Computed values

Compound	Symmetry	System	Method	Remark	Result	experiment
Ni2NF	R3m	-	r²SCAN	-	computed band gap 0.0 eV	-
WMoGeSi$_3$	#38	uniaxial [010] strain of -0.75%	CHGNet 0.3.0 (machine-learned potential)	-	energy relative to the unstrained cell 0.278 meV/atom; uniaxial stress, positive in tension -0.687 GPa	-
LaYAl$_2$O$_6$	#121	uniaxial [110] strain of -1.2%	PBEsol	-	volume 10 Å³/atom	-
InAl$_2$Sb$_3$	#156	-	PET-OMat-S (machine-learned potential)	doubtful: it includes the strain energy of another functional's geometry	energy of formation 0.2 eV/atom	-
In$_8$P$_7$As	#8	-	MS2	-	computed smallest direct gap 0.857 eV	-
Be$_3$PbS$_2$Se$_2$	#160	-	PET-OMat-S (machine-learned potential)	-	energy of formation -0.7 eV/atom	-
Lu$_4$GaNbO$_{10}$	#9	-	r²SCAN	doubtful: it includes the strain energy of another functional's geometry	energy of formation -3.3 eV/atom	-
HfSnS4	P-3m1	-	optB88-vdW	-	shear modulus (Hill average) 24.68 GPa; Young's modulus (Hill average) 61.05 GPa; elastic constant C11 136.3 GPa; elastic constant C12 30.17 GPa; elastic constant C13 12.52 GPa	-
Ti$_6$AlSiC$_4$	#187	-	r²SCAN	-	computed band gap 0.0 eV	-
3C-silicon carbide	#216	-	LAK	-	volume 10 Å³/atom	volume = 10.35 Å³/atom (diffraction)
cesium sodium lanthanum chloride (Cs$_2$NaLaCl$_6$)	#139	-	PET-OMAD-S+D3(BJ) (machine-learned potential)	-	volume 31 Å³/atom	-
arsenic triselenide (As$_2$Se$_3$)	#12	-	r²SCAN+rVV10	doubtful	hole mass (harmonic mean over directions) 0.704 m_e	-
Al$_8$As$_7$Sb	#6	biaxially strained by +2% in the (001) plane	PBEsol	-	energy relative to the unstrained cell 6.759 meV/atom; mean in-plane stress, positive in tension 2.280 GPa	-
trigonal tellurium	#154	uniaxial [0001] strain of +2.4%	HSEsol	-	computed band gap 0.4 eV	Te (P3121): band gap = 0.34 eV (at 10 K, by optical absorption, on a single crystal)
CdGe$_2$SnO$_5$	#156	in the ZnGe$_2$SnO$_5$ lattice	optB88-vdW	-	density of states within about 0.2 eV of the Fermi level 0.125 states/eV per atom	-
K$_2$NiO$_2$	#139	biaxially strained by -3.6% in the (001) plane	TASK	-	net moment 0.4 μB/atom	-
GaB$_2$As$_2$Sb	#156	-	PBE	without LO-TO splitting	top optical phonon 608 cm-1	-
Ca$_2$MnGeO$_5$	#8	-	PBE+U	-	lattice constant a 12.60 Å; lattice constant b 7.182 Å; lattice constant c 9.326 Å; β of the conventional cell 115.8 °	-
Nb3C2	P63/mmc	-	PBEsol	-	density of states within about 0.2 eV of the Fermi level 0.669 states/eV per atom	-
Cd2Hg2Se3Te	Pm	-	MACE-MPA-0 (machine-learned potential)	-	volume 32 Å³/atom	-
ZnSnO3	C2/m	-0.8% biaxial strain in the (100) plane	PBE	-	computed smallest direct gap 0.712 eV	unstrained ZnSnO3 (R-3): band gap = 3.7 eV (powder, optical absorption)
SrBiCuS$_3$	#63	-	PBE	-	computed smallest direct gap 1.541 eV	-
AlB$_2$N$_3$	#8	biaxially strained by +2.4% in the (001) plane	rev-vdW-DF2	-	longest distance from Al to its first shell of neighbours 2.007 Å; strain normal to the (001) plane -2.120 %	-
HfVNb$_2$N$_4$	#10	-	LDA	-	volume 10 Å³/atom	-